Calculated properties

When Zn<sub>3</sub>STe<sub>2</sub> (Cmc2<sub>1</sub>) is calculated with DFT (r2SCAN), the harmonic average of the effective mass of holes over crystal directions is 0.392 m0. We ran DFT-PBEsol on Ba<sub>2</sub>Ag<sub>5</sub>BiSe<sub>6</sub> (C2/m) (remark: doubtful) and found that its relative permittivity ε<sub>r</sub> (electronic contribution, averaged over directions) is 11.03 and its n<sub>∞</sub> (orientational average) is 3.321. We ran MACE-MPA-0 (machine-learned potential) on AgCuAl<sub>2</sub>O<sub>4</sub> (P-6m2) and found that its lowest q = 0 optical phonon frequency ν<sub>opt</sub> (minus sign if imaginary) is 70.31 1/cm. We ran PBEsol+DMFT on RbMoTeO<sub>6</sub> (P312) (+0.5% uniaxial strain parallel to [0001]) and found that its maximum PM-phase persistent d-shell moment is 0.368 μB, its largest unscreened (instantaneous) d-shell local moment is 1.594 μB and its quasiparticle mass renormalization is 1.578. When Y3PdGa2 (P4/mmm) is calculated with DFT (r2SCAN), the formation energy from the elements is -0.75 eV/atom. When CaCu2SiSe4 (I-42m) is calculated with optB88-vdW, the effective mass of electrons is 0.16 m0. When BaHOI (P6<sub>3</sub>mc) is calculated with HISS+SOC, the calculated energy gap is 4.99 eV. We ran PET-OMAD-S (machine-learned potential) on Pt2Mo-type MoNi2 (Immm) (-4.5% biaxial strain in the (001) plane, other dimensions held) and found that its lowest q = 0 optical phonon frequency ν<sub>opt</sub> (minus sign if imaginary) is 208.2 1/cm. We ran DFT-PBEsol on Pd6CuAu2Zn3 (Cmmm) (at 20 GPa) and found that its lowest q = 0 optical phonon frequency ν<sub>opt</sub> (minus sign if imaginary) is 92.94 1/cm. We ran optPBE-vdW on Al<sub>8</sub>As<sub>5</sub>Sb<sub>3</sub> (R3m) and found that its calculated direct band gap is 0.630 eV. We ran optB88-vdW on TaNb<sub>3</sub>BiN<sub>3</sub> (Cm) and found that its calculated energy gap is 0.00 eV. In the lab, Ge (Fd-3m) shows a volume of 22.63 Å³/atom (298 K, diffraction). We ran DFT (LDA) on lonsdaleite Ge (2H diamond input geometry) and found that its cell volume per atom is 22.6 Å³ per atom.